Compound; Symmetry; System; Functional; Remark; Result; observed
Ru4Ge3Si; R3; -; SevenNet-0+D3(BJ) (machine-learned potential); -; formation enthalpy -0.5 eV atom⁻¹; -
KMnBi; P4/nmm; -; PET-OMat-S (machine-learned potential); -; incompressibility 19 GPa; -
LaNdCuO4; I4mm; -2.4% uniaxial strain along [110]; MACE-MPA-0 (machine-learned potential); -; average volume per atom 14 Å^3/atom; -
InAl2BP4; P3m1; uniaxial strain ε = +1.5% along [0001]; GW (G0W0@PBE); -; calculated bandgap energy 0.8 eV; -
Cd3GaC; Pm-3m; -; DFT-PBE; -; average volume per atom 20 Å^3/atom; -
Be2Ge; Fm-3m; +0.75% (110) biaxial strain; LDA (VWN); -; density of states within about 0.2 eV of the Fermi energy 0.078 states/eV per atom; -
V2STe2; P3m1; -2.4% (0001) biaxial strain; DFT-PBE; -; mean in-plane stress (negative in compression) -5.552 GPa; -
MnFe2CoPd2; P2/m; -; DFT-PBE; -; mean distance d_avg of the 13 nearest atoms from the Pd site 2.752 angstrom; -
KBaI3; Pnma; -; PET-OMat-S+D3(BJ) (machine-learned potential); -; formation enthalpy -1.9 eV atom⁻¹; -
Ru2N; P4_2/mnm; -; DFT-PBEsol; -; calculated bandgap energy 0.0 eV; -
tetragonal SrRuO3; I4/mcm; uniaxial strain ε = +2.4% along [110]; DFT (LDA); -; average transverse strain -0.732 %; -
Ni8CO; P4/mmm; ferromagnetic; DFT-PBE; -; total magnetic moment per atom 0.3 μ_B/atom; -
ordered W0.5Mo0.5Si2; C2/m; -4.5% (001) biaxial strain; DFT-PBEsol; -; "unit-cell edge length a 8.070 angstrom; b lattice parameter 3.054 angstrom; lattice parameter c 6.506 angstrom; calculated density 8.700 g/cm³; mean nearest-neighbour distance 2.508 angstrom; shortest Mo–X distance (X in the first shell) 2.519 angstrom"; -
Ta2Nb2AsP3; Pmm2; -2.4% uniaxial strain along [100]; DFT-r2SCAN; -; average volume per atom 16 Å^3/atom; -
TaNb2P3; Cc; -; BLYP; -; formation enthalpy -0.9 eV atom⁻¹; -
ZnSiN2; Pna2_1; using the ZnGeN2 cell parameters; PBE0@PBE; -; calculated bandgap energy 4.8 eV; -
4H-SiC; P6_3mc; uniaxial strain ε = +2.4% along [1-100]; DFT (LDA); doubtful: the result may have an error that comes from the set-up or the analysis; average electron effective mass 0.33 mₑ; unstrained SiC (4H, P63mc): electron mass = 0.36 m_e (conductivity)
HfGeO4; R-3m; -; DFT-PBEsol; -; average electron effective mass 0.37 mₑ; -
Pd3Bi2Te2; R-3m; -; SevenNet-l3i5 (machine-learned potential); -; incompressibility 74 GPa; -
CuGaPCl; R3m; -; GLLB-SC; -; calculated bandgap energy 2.7 eV; -
CoSb2; Pa-3; -; DFT-PBE; -; average volume per atom 20 Å^3/atom; -
NbSSe; R3m; -; optB88-vdW; -; "elastic constant C13 11.07 GPa; elastic constant C33 51.73 GPa; elastic constant C44 9.37 GPa; Hill-averaged Poisson ratio 0.278"; -
SiO2; P6_422; -0.8% (0001) biaxial strain; DFT-PBEsol; -; calculated lowest direct bandgap 5.772 eV; unstrained SiO2 (P42/mnm): optical gap = 8.75 eV (single crystal, 290 K, optical absorption threshold)
VCo2NiSi2; P2_1/m; uniaxial strain ε = -1% along [001]; LAK; -; density of states within about 0.4 eV of the Fermi energy 0.752 states/eV per atom; -
ZrTaNbN3; Imm2; -; rev-vdW-DF2; -; density of states within about 0.2 eV of the Fermi energy 0.376 states/eV per atom; -
Sc2GaAlO6; R3; -; DFT-PBE; doubtful; hole conductivity effective mass (directional harmonic mean) 2.029 mₑ; -
Zr3TeSe3S2; R3; -; DFT-PBEsol; -; formation enthalpy -1.3 eV atom⁻¹; -
SnCO4; Cc; -; HSE06@PBE; -; calculated lowest direct bandgap 3.515 eV; -
PdNi3Si2; P-3m1; -; DFT-PBEsol; -; calculated bandgap energy 0.0 eV; -
IrCu3; Pmm2; using the IrCo3 cell parameters; BLYP; -; "density of states within about 0.2 eV of the Fermi energy 0.732 states/eV per atom; mean magnitude of the group velocity on the Fermi surface 3.708 10⁵ m/s"; -
cubic perovskite SrTiO3; -; at 2 GPa; DFT-PBEsol; -; "direction-averaged optical dielectric constant 6.339; static refractive index n(0) averaged over directions 2.518; birefringence (n_e − n_o) 0.000"; "SrTiO3 (Pm-3m) at ambient pressure: electronic permittivity = 6.2 (square of refractive index); SrTiO3 (cubic, Pm-3m) at ambient pressure: refractive index = 2.41 (mean index); SrTiO3 (phase not stated) at ambient pressure: size of the birefringence = 0.0024 (single crystal, fully 18O-substituted, approximate low-temperature maximum, under 1.40 kV/cm along [110], rotating analyzer)"
TaWC2; P4/mmm; +1.5% biaxial strain in the (001) plane; DFT-PBEsol; -; frequency of the lowest Γ-point optical mode (negative values denote imaginary frequencies) 109.8 cm-1; -